We ran hybrid DFT (HSE06) on La2MoO6 [I41/acd] and found that its calculated direct gap Eg^dir is 4.39 eV, its ρ is 5.78 g cm⁻³ and its energy above the lowest-energy combination of other phases is -63 meV/atom. As measured, La2MoO6 (I41/acd) has an optical gap of 3.65 eV (at an unstated temperature, by reflection spectroscopy, on a powder).
We ran hybrid DFT (HSE06) on MgIn₂O₄ [No. 160] and found that its calculated direct gap Eg^dir is 2.99 eV.
We ran hybrid DFT (HSE06) on ZnBe₄Te₄Se [No. 160] and found that its calculated direct gap Eg^dir is 2.57 eV, its calculated energy gap including spin-orbit interaction is 2.26 eV, its ρ is 5.10 g cm⁻³ and its energy above the lowest-energy combination of other phases is 34 meV/atom.
When GaAlTeO₆ [No. 113] is calculated with hybrid DFT (HSE06), the calculated direct gap Eg^dir is 3.77 eV, the calculated energy gap including spin-orbit interaction is 3.77 eV, the ρ is 5.94 g cm⁻³ and the energy above the lowest-energy combination of other phases is 4 meV/atom.
When Zn2SbI [I-42d] is calculated with hybrid DFT (HSE06), the calculated direct gap Eg^dir is 2.06 eV and the calculated energy gap including spin-orbit interaction is 1.80 eV.
When InSbS [No. 12] is calculated with hybrid DFT (HSE06), the calculated direct gap Eg^dir is 1.89 eV.
We ran hybrid DFT (HSE06) on AlSi₃C₃N [No. 31] and found that its calculated direct gap Eg^dir is 4.10 eV, its ρ is 3.24 g cm⁻³ and its energy above the lowest-energy combination of other phases is 125 meV/atom.
When Y3MgAs3Te [I-43m] is calculated with hybrid DFT (HSE06), the calculated direct gap Eg^dir is 0.19 eV.
We ran hybrid DFT (HSE06) on CaTa₂O₆ [No. 162] and found that its calculated direct gap Eg^dir is 5.87 eV.
We ran hybrid DFT (HSE06) on RbTaO₃ [No. 160] and found that its calculated direct gap Eg^dir is 4.51 eV.
We ran hybrid DFT (HSE06) on Bi₂VTe₄ [No. 166] and found that its calculated direct gap Eg^dir is 1.24 eV.
When In₂Te₃Se₂ [No. 12] is calculated with r2SCAN+rVV10, the calculated direct gap Eg^dir is 1.43 eV.